{"compound": "hafnium titanium oxide HfTi3O8", "space_group": "Cmmm, no. 65", "system": "uniaxial [010] strain of -1.5%", "method": "revPBE", "calculated smallest direct gap [eV]": 2.202}
{"compound": "InAlN2", "space_group": "Pmn21", "method": "HSE06@PBE", "calculated smallest direct gap [eV]": 2.176, "observed": "Al0.5In0.5N (alloy, wurtzite, P63mc): optical gap 2.56 eV (film, sputtered on sapphire, degenerate n-type 10^20-10^21 cm-3, Burstein-Moss shifted)"}
{"compound": "monoclinic Li2MnO3", "method": "LDA", "calculated smallest direct gap [eV]": 1.499, "observed": "band gap 2.17 eV (powder, diffuse reflectance)"}
{"compound": "strontium calcium fluoride SrCa2F6", "space_group": "I4/mmm, no. 139", "system": "uniaxial [100] strain of +3%", "method": "HSE06@PBE", "calculated smallest direct gap [eV]": 9.324}
{"compound": "β-GaAlO3", "space_group": "C2/m", "system": "+2.4% biaxial strain in the (010) plane, other dimensions held", "method": "HSE06@PBE", "calculated smallest direct gap [eV]": 4.472, "observed": "GaAlO3 (alloy, R-3c): band gap 6.45 eV (film, XPS energy-loss onset)"}
{"compound": "magnesium tin oxide MgSnO2", "space_group": "P4mm, no. 99", "method": "GW (G0W0 from PBE)", "calculated smallest direct gap [eV]": 2.834}
{"compound": "MgSiN2", "space_group": "R-3m, no. 166", "method": "HSE06@PBE", "calculated smallest direct gap [eV]": 6.411, "observed": "MgSiN2 (Pna21): smallest direct gap 6.35 eV (film, optical transmittance)"}
{"compound": "ZrO2", "space_group": "Pca21", "system": "+1% biaxial strain in the (100) plane", "method": "PBEsol+D3(BJ)", "calculated smallest direct gap [eV]": 3.887, "observed": "unstrained ZrO2 (monoclinic, P21/c): smallest direct gap 5.3 eV (electron energy loss spectroscopy)"}
{"compound": "α-PbO2-type SnO2", "method": "HSEsol", "calculated smallest direct gap [eV]": 2.922, "observed": "SnO2 (Pbcn): band gap 3.74 eV (film, optical transmission)"}
{"compound": "MgSn3O4", "space_group": "Cm", "method": "PBE0@PBE", "calculated smallest direct gap [eV]": 2.670}
{"compound": "lanthanum yttrium sulfide LaYS3", "space_group": "P3m1, no. 156", "system": "uniaxial [0001] strain of +2.4%", "method": "GGA-PBE", "calculated smallest direct gap [eV]": 2.299, "observed": "unstrained LaYS3 (P21/m): band gap 2.0 eV (at an unstated temperature)"}
{"compound": "sodium tantalum niobium oxide Na2TaNbO6", "space_group": "R3, no. 146", "method": "HSE06@PBE", "calculated smallest direct gap [eV]": 4.561}
{"compound": "SnSiO4", "space_group": "Ima2, no. 46", "method": "GGA-PBEsol", "calculated smallest direct gap [eV]": 2.484}
{"compound": "wurtzite ZnO", "space_group": "P6_3mc, no. 186", "system": "+1.5% shear, axes [11-20] and [0001]", "method": "GGA-PBEsol", "calculated smallest direct gap [eV]": 0.757, "observed": "unstrained ZnO (wurtzite, P63mc): band gap 3.37 eV (bulk)"}
{"compound": "brookite TiO2", "system": "-1.6% (010) biaxial strain", "method": "PBE0", "calculated smallest direct gap [eV]": 4.638, "observed": "unstrained TiO2 (brookite, Pbca): band gap 3.2 eV (direct)"}
{"compound": "SnSi5C6", "space_group": "P3m1", "method": "GGA-PBEsol", "calculated smallest direct gap [eV]": 2.280}
{"compound": "TaSbO5", "space_group": "I4mm, no. 107", "system": "at 6 GPa", "method": "HSE06@PBE", "calculated smallest direct gap [eV]": 3.902}
{"compound": "vacancy-ordered double perovskite Cs2HfI6", "system": "+2% (110) biaxial strain", "method": "PBE0@PBE", "calculated smallest direct gap [eV]": 3.963}
{"compound": "ZnCdGaAl3O8", "space_group": "R3m", "method": "r²SCAN", "calculated smallest direct gap [eV]": 3.542}
{"compound": "cubic perovskite KMgF3", "space_group": "Pm-3m", "system": "+1% biaxial strain in the (110) plane", "method": "HSE06@PBE", "calculated smallest direct gap [eV]": 9.341}
{"compound": "scandium gallium oxide Sc3GaO6", "space_group": "R3, no. 146", "system": "constrained to the In3GaO6 lattice", "method": "GGA-PBEsol", "calculated smallest direct gap [eV]": 4.043}
{"compound": "Cs4RhCuC4", "space_group": "P-3m1", "method": "HSE03", "calculated smallest direct gap [eV]": 1.419}
{"compound": "tungsten molybdenum sulfide WMoS4", "system": "free-standing 2D crystal, biaxial strain ε_∥ = -0.75%", "method": "GFN1-xTB (tight binding)", "calculated smallest direct gap [eV]": 1.866}
{"compound": "Bi3AsS3", "space_group": "R3m", "method": "HSE06@PBE", "calculated smallest direct gap [eV]": 2.048}
{"compound": "cesium chloride CsCl", "space_group": "F-43m, no. 216", "method": "GW (G0W0 from PBE)", "calculated smallest direct gap [eV]": 7.505, "observed": "CsCl (CsCl type, Pm-3m): band gap 8.3 eV (mostly low-temperature values)"}
{"compound": "Sn4S3Se5", "space_group": "Cm", "system": "Cm order with 46% unlike pairs", "method": "LDA", "calculated smallest direct gap [eV]": 0.628}
{"compound": "cadmium mercury telluride CdHgTe2", "space_group": "R3m, no. 160", "method": "B3PW91", "calculated smallest direct gap [eV]": 0.530}
{"compound": "lanthanum yttrium aluminum oxide LaYAl2O6", "space_group": "I-42m, no. 121", "method": "HSE06@PBE", "calculated smallest direct gap [eV]": 5.461}
{"compound": "SnSi3", "space_group": "P-4m2", "method": "GW (G0W0 from LDA)", "calculated smallest direct gap [eV]": 0.870}
{"compound": "Sn3SSe5", "space_group": "R3, no. 146", "system": "-1.5% (0001) biaxial strain", "method": "HSE06@PBE", "calculated smallest direct gap [eV]": 1.419, "observed": "unstrained Sn3SSe5 (alloy, P-3m1): optical gap 1.41 eV (300 K, piezoreflectance)"}
{"compound": "hafnium zirconium oxide HfZrO4", "space_group": "Cmmm, no. 65", "system": "+6.75% shear, axes [100] and [010]", "method": "LDA (VWN)", "calculated smallest direct gap [eV]": 3.500}
{"compound": "cesium aluminum oxide CsAlO2", "space_group": "Fd-3m, no. 227", "system": "-1% (001) biaxial strain", "method": "HSE06@PBE", "calculated smallest direct gap [eV]": 6.265}